YNi2B2C (I4/mmm): theory against experiment

C44. Calculations give 67.7 GPa with LDA, 71.6 GPa with HSE06+D3, 63.2 GPa with vdW-DF-cx, 68.1 GPa with HSE06, 61.4 GPa with PBE, 68.7 GPa with r²SCAN+D4, 62.4 GPa with rev-vdW-DF2, 70.2 GPa with HSEsol, 59.3 GPa with BEEF-vdW, 63.71 GPa with PBEsol, 67.24 GPa with PET-OMAD-S (machine-learned potential), 67.4 GPa with r2SCAN, 70.3 GPa with PBE0 and 63.9 GPa with PBE+D3. In the lab it is 64.3 GPa (77 K, ultrasonic phase method), 67 GPa (single crystal, 300 K, ultrasonic time of flight) and 64.4 GPa (300 K, ultrasound).

Band gap. Calculations give 0.00 eV with revTPSS, 0.00 eV with AM05, 0.00 eV with LDA, 0.00 eV with LAK, 0.00 eV with vdW-DF-C09, 0.00 eV with HSE06, 0.00 eV with WC, 0.00 eV with PBEsol, 0.00 eV with r2SCAN, 0.00 eV with RPBE, 0.00 eV with PBE, 0.00 eV with PBE+rVV10L, 0.00 eV with HISS+SOC and 0.00 eV with TASK. In the lab it is 0 eV (a metal, no gap).

Bulk modulus. Calculations give 196 GPa with vdW-DF-cx, 200 GPa with PBEsol, 198 GPa with r²SCANh, 194 GPa with r2SCAN, 195 GPa with PBE0, 194 GPa with HSE06, 186 GPa with r²SCAN, Reuss's bound at 300 K, 172 GPa with PET-MAD, Reuss's bound at 300 K, on a structure that the potential relaxed and DFT didn't, 214 GPa with LDA, 191 GPa with optB86b-vdW, 195 GPa with PBE+D3, 190.7 GPa with PET-OMAD-S (machine-learned potential), 198 GPa with r²SCAN+rVV10 and 183 GPa with PBE. Experiment gives 180 GPa (body-centred tetragonal borocarbide, single crystal, resonant ultrasound spectroscopy), 201.6 GPa (single crystal, 77 K, from ultrasonic single-crystal elastic constants) and 200 GPa (298 K, compression under pressure).

Plasma energy. Calculations give 4.582 eV with PBEsol, 4.748 eV with r2SCAN, 4.73 eV with r²SCAN, from the Fermi surface, 4.7 eV with r²SCAN, from the optical spectrum and 4.532 eV with PBE. Measurements give 4.25 eV (reflectance and EELS).